First-principles data

| Formula | Symmetry | Case | Theory | Average volume per atom [Å3/atom] | observed |
|---|---|---|---|---|---|
| CdI2-type HfSe2 | - | P = 2 GPa | PBE+D3(BJ) | 23.0 | - |
| ZnBaOS | Cmcm | - | DFT (PBEsol) | 19.0 | volume 19.47 Å³/atom (240 K, diffraction) |